Calculated properties

tetragonal ThOS (thorium oxysulfide) in P4/nmm, (100) facet, 7.9 Å film | DFT-r2SCAN | γ_surf 1.11 J m⁻²
(100) tetragonal Co₂HfSi₂ surface in I4/mmm, 7.4 Å film | DFT-PBE | work function φ 4.57 eV
orthorhombic Al₂Ca₃Ge₂ in Immm | DFT-r2SCAN | DOS within ~0.4 eV of E_F 0.263 states/eV per atom
(112̄0) rhombohedral ordered Cd₀.₅Hg₀.₅Te surface in R3m, 9.2 Å film | PBE+D3(BJ) | E_vac − E_VBM 5.04 eV
orthorhombic Al₄NiTi in Amm2 | DFT (LDA) | DOS within ~0.4 eV of E_F 0.498 states/eV per atom
(110) tetragonal NNbO surface in I4₁md, 5.6 Å film | HSE06@PBE | calculated lowest direct band-gap energy E_dir 3.329 eV; vs experimental value: NNbO (P21/c): band gap = 2.1 eV (film)
(112̄0) rhombohedral ordered AlP₀.₅Sb₀.₅ surface in R3m, 8.3 Å film | PBE0@PBE | calculated VBM–CBM gap 2.20 eV
(010) orthorhombic AsNb₃P₂ surface in Imm2, 5.1 Å film | AM05 | work function φ 4.19 eV
trigonal C₂PdRb₂ in P3̄m1 | DFT-PBE | a 5.466 Å | c-axis length 5.288 Å | mass density 3.657 g/cm^3 | mean distance to the closest neighbouring atom 2.191 Å | average bond length from Pd to its 2 closest atoms 2.007 Å; vs experimental value: a = 5.323, c = 5.299 Å (4 K, neutron powder diffraction)
trigonal ordered HgSe₀.₅Te₀.₅ in P3m1, Au substituting for Hg (next to 3 Se and 1 Te), 1 in 18 | PET-OMat-S (machine-learned potential) | substitutional energy 0.62 eV
alpha-cristobalite germanium dioxide in P4₁2₁2 | DFT-PBEsol | mean atomic volume 14.9 Å^3/atom; vs experimental value: GeO2 (P42/mnm): volume = 9.23 Å³/atom (diffraction)
NaTl-type LiZn in Fd3̄m, Ga substituting for Zn, 1 in 16 | DFT-PBE | a 6.170 Å | average bond length at the dopant site (8 nearest neighbors) 2.682 Å | volumetric strain based on volume per atom 0.298 %
rhombohedral ordered In₀.₅Ga₀.₅Se in R3m, 2D form, 2 layers | PET-OMAD-S+D3(BJ) (machine-learned potential) | energy of cleavage 0.50 J m⁻²
orthorhombic MoNbSe₈W₂ in Pmm2 | r2SCAN+rVV10 | a 3.348 Å | unit cell dimension b 13.02 Å | c-axis length 5.799 Å
(112̄0) rhombohedral AlAsBSb surface in R3m, 7.8 Å film | revPBE | electron affinity (EA) 4.22 eV
trigonal Al₄S₂SeTe in P3m1 | DFT (LDA) | calculated widest gap in the density of states around E_F 0.254 eV | calculated E_gap (HOMO-LUMO) 0.254 eV